Computed values

With PBE, we obtain for ordered PbS$_{0.2}$Te$_{0.8}$ in No. 139 (at 3 GPa) a volume of 31.8 Å³ per atom.
Calculations on wurtzite zinc sulphide (+0.5% [0001] uniaxial strain) with PBE yield a lattice constant a of 3.842 Å, a lattice constant c of 6.339 Å, a density of 3.994 g/cm³, a mean distance to the nearest neighbour of 2.359 Å, a shortest distance from Zn to its first shell of neighbours of 2.359 Å and a longest distance from Zn to its first shell of neighbours of 2.368 Å. Experiment gives unstrained ZnS (wurtzite 2H, P63mc) a density of 4.09 g/cm³ (X-ray density). Experiment gives unstrained ZnS (wurtzite, P63mc) a = 3.822, c = 6.26 Å (300 K).
Calculations on In$_5$GaSbAs$_5$ in No. 156 with optB88-vdW yield a formation energy of -0.20 eV per atom.
Calculations on a sheet of ZrAsBr with LDA yield a calculated band gap of 1.58 eV.
Calculations on ordered Cr$_2$S$_{1.5}$Se$_{1.5}$ in No. 146 (+0.8% [0001] uniaxial strain) with r2SCAN yield a magnetic moment of 0.00 μB per atom.
With revPBE, we obtain for ordered Ge$_{0.5}$Si$_{0.5}$O$_2$ in No. 9 (remark: doubtful) a hole mass (harmonic mean over directions) of 3.464 m_e.
With LDA, we obtain for GaAlO3 in Pm-3m a volume of 9.4 Å³ per atom.
Calculations on HfPt$_3$Si$_4$ in No. 6 with r2SCAN yield a volume of 16.0 Å³ per atom.
Calculations on ZnTiIr2 in Fm-3m with PBE yield a volume of 14.4 Å³ per atom.
Calculations on HfWNb2O8 in Cmm2 with PET-OMat-S (machine-learned potential) yield a shear modulus (Hill average) of 74.28 GPa and a Young's modulus (Hill average) of 198.7 GPa.
With vdW-DF, we obtain for inverse spinel MgGa2O4 in Imma a calculated smallest direct gap of 2.179 eV.
Calculations on divanadium pentasulfide in No. 10 (at 1.5 GPa) with PBE yield a magnetic moment of 0.12 μB per atom.
Calculations on LaCu$_2$Sn$_2$ in No. 129 (+4.5% [001] uniaxial strain) with r2SCAN (remark: doubtful: the k-mesh, or the interpolation on it, may be too coarse) yield a density of states within about 0.2 eV of the Fermi level of 0.353 states/eV per atom.
Calculations on Sc$_2$GaN$_3$ in No. 12 with PBE yield an electron effective mass of 0.37 electron masses.
Calculations on vacancy-ordered double perovskite cesium hexachlorotungstate(IV) with PW91 yield a density of states within about 0.2 eV of the Fermi level of 1.330 states/eV per atom.
With PET-OMAD-S (machine-learned potential), we obtain for CaGaGeH in No. 156 (biaxial ε$_∥$ = +2%, (0001) plane) a volume of 17.3 Å³ per atom. Experimentally, unstrained CaGaGeH (P3m1) has a volume of 17.90 Å³/atom (diffraction).
Calculations on BaPt$_2$Te$_3$ in No. 92 with revPBE (remark: doubtful: it includes the strain energy of another functional's geometry) yield a formation energy of -0.76 eV per atom.
With rSCAN, we obtain for ordered Ta$_{0.5}$Nb$_{0.5}$N in No. 12 a density of states within about 0.2 eV of the Fermi level of 0.300 states/eV per atom.
With LDA, we obtain for InBN2 in P-6m2 (remark: without LO-TO splitting) a highest zone-center phonon of 940 cm⁻¹.
With r2SCAN, we obtain for Sr$_2$OI$_2$ in No. 65 a density of 4.751 g/cm³, a mean distance to the nearest neighbour of 2.906 Å, a lattice constant a of 6.102 Å, a lattice constant b of 13.68 Å, a lattice constant c of 3.728 Å and a mean distance from the I site to its 12 nearest neighbours of 3.697 Å.
Calculations on hafnium orthosilicate in No. 26 with r2SCAN (remark: doubtful: it includes the strain energy of another functional's geometry) yield a formation energy of -3.31 eV per atom. Experimentally, HfSiO4 (I41/amd) has a formation enthalpy of -2050 kJ/mol, or -3.542 eV/atom (powder, 298 K, drop solution calorimetry).
With LDA, we obtain for zirconium orthosilicate in No. 51 a volume of 22.8 Å³ per atom. Measurements on ZrSiO4 (I41/amd) find a volume of 10.97 Å³/atom (diffraction).
Calculations on SrZn$_2$As$_2$ in No. 129 with PBE yield a volume of 22.0 Å³ per atom.
Calculations on ordered Hf$_{0.25}$Zr$_{0.25}$Ti$_{0.5}$O$_2$ in No. 21 (-1.5% [010] uniaxial strain) with PET-MAD-S 1.6 (machine-learned potential) yield a volume of 12.7 Å³ per atom.
Calculations on niobium mononitride in No. 109 (biaxial ε$_∥$ = +2%, (100) plane) with PBE yield a volume of 11.3 Å³ per atom. When unstrained NbN (Fm-3m) is measured, the volume is 10.52 Å³/atom (diffraction).
Calculations on NiW in No. 166 with PBE yield a volume of 13.9 Å³ per atom.
Calculations on CaZnO2 in P-6m2 with MACE-MPA-0 (machine-learned potential) yield an elastic constant C44 of 55.34 GPa and a Poisson's ratio (Hill average) of 0.346.
Calculations on IrNi$_2$Cu$_2$ in No. 166 with revPBE yield a density of states within about 0.2 eV of the Fermi level of 1.141 states/eV per atom.
Calculations on caesium arsenide in No. 225 (at 2 GPa) with PBE+D3(BJ) yield a calculated smallest direct gap of 1.192 eV.
With PET-OMat-S (machine-learned potential), we obtain for Ga$_7$N$_2$P$_5$ in No. 160 (biaxial ε$_∥$ = +0.5%, (0001) plane) a volume of 18.3 Å³ per atom.
With LAK, we obtain for FeNi$_3$ in No. 65 a magnetic moment of 1.29 μB per atom. Experiment gives FeNi3 (Cu3Au type, Pm-3m) a saturation moment per atom of 1.2 μB (ordered, approximate).
Calculations on LiAg$_3$O$_2$ in No. 72 (ε$_{biax}$ = +2.25% in the (001) plane, all other strains zero) with PET-OMAD-S (machine-learned potential) yield an energy relative to the unstrained cell of 6.821 meV/atom and a mean in-plane stress, positive in tension of 3.370 GPa.